GGA-PBEsol predicts that Mg4SSe2Te (space group C2) has a volume per atom of 26.8 Å3/atom.
GGA-PBEsol predicts that δ-WN (space group P-6m2) (+3% uniaxial strain along [0001]) has a DOS near E_F (about ±0.2 eV) of 0.526 states/eV per atom, a ⟨v_F⟩ of 7.122 10⁵ m/s, an E(ε) − E(0) of 13.72 meV per atom and a uniaxial stress (tension positive) of 15.88 GPa.
r²SCAN gives Y3GaO6 (space group R3) a mass per unit volume of 5.488 g/cm³, an average distance from each atom to its closest neighbor of 2.088 Å, a unit-cell edge length a of 5.591 Å, a lattice parameter c of 14.50 Å and an average of the 6 shortest interatomic distances from the Ga site of 2.040 Å.
HSE gives Ga7P5Sb2 (space group R3m) (on the lattice of In7P5Sb2) a calculated band gap of 0.00 eV.
GGA-PBEsol gives LaLi3Al2 (space group P6/mmm) (+0.5% uniaxial strain along [11-20]) an E(ε) − E(0) of -0.317 meV per atom and a uniaxial stress (tension positive) of -0.892 GPa.
vdW-DF3-opt1 gives LiSbSe2 (space group R-3m) a heat of formation of -0.68 eV/atom.
GGA-PBEsol predicts that USb (space group Fm-3m) has a total magnetic moment per atom of 1.31 μB/atom.
WC predicts that Sn5Zn2Se3Te4 (space group Imm2) (remark: doubtful: it includes the strain energy of another functional's geometry) has a heat of formation of -0.30 eV/atom.
GGA-PBEsol gives ordered Sn0.5Si0.5O2 (space group P4_122) a configurational energy (F-43m ordering taken as zero) of 26.68 meV per atom.
MACE-MPA-0 (machine-learned potential) predicts that Ca3In2O6 (space group I4/mmm) (remark: without LO-TO splitting) has a highest Γ-point phonon frequency of 638 1/cm.
r²SCAN predicts that ordered Hf1.5Zr1.5N (space group R32) (at 6 GPa) has a volume per atom of 17.1 Å3/atom.
r²SCAN predicts that Ra2Sr2SiGe (space group P-4m2) (on the lattice of Ba2Sr2SiGe) has an incompressibility of 28 GPa.
SevenNet-l3i5 (machine-learned potential) predicts that Ba2CdSb2 (space group Cmc21) has a lowest ω_opt(Γ) (< 0 if imaginary) of 32.64 1/cm.
MACE-MPA-0 (machine-learned potential) predicts that Rh5Al3 (space group Cmmm) has an incompressibility of 214 GPa.
HSE predicts that AgNCO (space group R3m) (on the lattice of NaNCO) has a CBM effective mass of 0.68 m₀.
r2SCAN+rVV10 predicts that Mo3Hg (space group Pm-3n) has a volume per atom of 16.4 Å3/atom.
SG4 gives RuAl2 (space group I4/mmm) (-1.5% biaxial strain in the (100) plane) a volume per atom of 13.4 Å3/atom.
HSE06+D3(BJ) gives CdI2-type ZrTe2 (-1% uniaxial strain along [11-20]) a DOS near E_F (about ±0.2 eV) of 0.148 states/eV per atom.
HSE06+D3(BJ) gives C4H6O2Se2 (space group P-1) (on the lattice of C4H6O2S2) a calculated band gap of 2.71 eV.
RPA@r2SCAN predicts that Nb5Mo (space group P4/mmm) has a heat of formation of -0.03 eV/atom.
GGA-PBEsol gives Na2AuCoO4 (space group Pm) (-2% biaxial strain in the (100) plane) a unit-cell edge length a of 3.515 Å, a cell parameter along the b axis of 5.688 Å, a lattice parameter c of 5.668 Å, a mass per unit volume of 5.638 g/cm³, an average distance from each atom to its closest neighbor of 1.966 Å and a smallest first-neighbour distance of sodium of 2.277 Å.
r2SCAN+rVV10 predicts that InBi2Se4 (space group R-3m) has a heat of formation of -0.44 eV/atom.
r²SCAN gives Y4CoIrPd (space group P2/m) an incompressibility of 89 GPa.
SevenNet-0+D3(BJ) (machine-learned potential) gives cinnabar (HgS) (space group P3_221) (+1.5% biaxial strain in the (11-20) plane) a volume per atom of 24.4 Å3/atom. As measured, unstrained HgS (P3221) has a volume of 23.55 Å³/atom (diffraction).